Simulation summary

formula & space group & functional & result & lab value \\
\hline
V2AlC MAX phase & P63/mmc & BEEF-vdW & G$_{iso}$ 132 GPa; Young's modulus of a randomly oriented polycrystal 316 GPa; polycrystalline Poisson's ratio ν 0.197; elastic stiffness coefficient c$_{11}$ 334 GPa; elastic stiffness coefficient c$_{12}$ 75.3 GPa; elastic stiffness coefficient c$_{13}$ 106 GPa & shear modulus = 116 GPa (polycrystal, ultrasonic speeds of sound), Young's modulus = 283 GPa (211 MAX phase), Poisson's ratio = 0.2 (211 MAX phase) \\
HoN (holmium nitride) & Fm-3m & HSE06+D3 & ΔH$_{f}$ -2.04 eV per atom & formation enthalpy = -356 kJ/mol (rock salt) \\
OsAl$_{2}$ & I4/mmm & r²SCAN+D4 & V/N 13.7 Å3/atom & - \\
SiI$_{4}$ (silicon tetraiodide) & Pa-3 & DFT-HSE06 & V/N 56.5 Å3/atom & volume = 42.98 Å³/atom (diffraction) \\